First-principles data

A sheet of Sb2Se3 was studied in SCAN, where its calculated electronic band gap equals 0.9 eV.
YHg [No. 221] (+1% biaxial strain in the (001) plane) was studied in r2SCAN meta-GGA, where its calculated electronic band gap equals 0.0 eV.
ordered InGa0.5Al0.5O3 [No. 187] (-1.6% uniaxial strain along [0001]) was studied in HSE06@PBE, where its calculated electronic band gap equals 3.2 eV.
B20 FeSi (+2% biaxial strain in the (111) plane) was studied in GW (G0W0@PBE) (remark: doubtful: the step to a band edge, which was taken from another method's bands, may not hold here), where its calculated electronic band gap equals 0.1 eV. Experiment gives unstrained FeSi (P213) a band gap of 0.06 eV (electrical transport).
Within HSE06 hybrid DFT, Pb2SnTiO6 [No. 160] (+2% biaxial strain in the (0001) plane) is found to have a calculated electronic band gap of 3.8 eV.
Within DFT-LDA, BiOF [R-3m] is found to have a calculated electronic band gap of 2.7 eV. Measurements on BiOF (P4/nmm) find an optical gap of 3.67 eV (from a Tauc plot for an indirect gap, at an unstated temperature, by diffuse reflectance, on a powder).
ordered Ga0.5Al0.5N [No. 156] (-2.25% uniaxial strain along [0001], other dimensions held) was studied in HSE06@PBE, where its calculated electronic band gap equals 4.2 eV.
ordered Zr0.5Hf0.5O2 [No. 115] was studied in GW (G0W0@LDA), where its calculated electronic band gap equals 6.1 eV.
rock-salt YSb [Fm-3m] (on the lattice of YBi) was studied in revPBE, where its calculated electronic band gap equals 0.0 eV.
NbWMoSi6 [No. 42] (+2.4% biaxial strain in the (001) plane, other dimensions held) was studied in DFT (PBE), where its calculated electronic band gap equals 0.0 eV.
Within HSE06 hybrid DFT, KNbO3 [No. 221] is found to have a calculated electronic band gap of 2.7 eV.
Within PBE+D3(BJ), cinnabar (HgS) [No. 154] (-1.5% biaxial strain in the (10-10) plane) is found to have a calculated electronic band gap of 1.1 eV. As measured, unstrained HgS (P3121) has a band gap of 2.0 eV (red form).
ordered CdSe0.4Te0.6 [No. 119] was studied in HSE06 hybrid DFT, where its calculated electronic band gap equals 1.4 eV. In the lab, CdSe0.4Te0.6 (alloy) shows a band gap of 1.32 eV (minimum of gap versus composition).
Pb3ZrTi2O9 [No. 25] (+1.6% biaxial strain in the (001) plane) was studied in DFT (PBEsol), where its calculated electronic band gap equals 2.1 eV.
Within PBE0@PBE, CuPt-ordered GaP0.5As0.5 (+1% biaxial strain in the (0001) plane) is found to have a calculated electronic band gap of 2.3 eV. Experiment gives unstrained GaP0.5As0.5 (alloy, F-43m) a band gap of 2.05 eV.
K4NaAgCl6 [No. 65] (+1.12% shear strain between [010] and [001]) was studied in revPBE+D3(BJ), where its calculated electronic band gap equals 2.9 eV.
ordered Sn0.2Si0.8C [No. 82] (at 6 GPa) was studied in PBE0@PBE, where its calculated electronic band gap equals 3.1 eV.
ordered ZrSnS3.5Se0.5 [No. 156] (at 2 GPa) was studied in HSE06@PBE, where its calculated electronic band gap equals 1.2 eV.
Within DFT (PBE), NbMnCoAl [F-43m] (-1.5% biaxial strain in the (001) plane) is found to have a calculated electronic band gap of 0.0 eV.
zincblende Si0.5Sn0.5 was studied in B3LYP, where its calculated electronic band gap equals 1.7 eV.
SiGe5 [No. 119] (at 4.5 GPa) was studied in r2SCAN meta-GGA, where its calculated electronic band gap equals 0.6 eV.
AlAs (-3% biaxial strain in the (001) plane) was studied in LDA (VWN), where its calculated electronic band gap equals 1.1 eV. In the lab, unstrained AlAs (zinc blende, F-43m) shows a band gap of 2.2 eV (300 K).
Within DFT-LDA, CoNi3 [R-3m] (+3% biaxial strain in the (0001) plane, other dimensions held) is found to have a calculated electronic band gap of 0.0 eV.
LiAgH2O2 [Pma2] was studied in DFT (PBE), where its calculated electronic band gap equals 1.6 eV.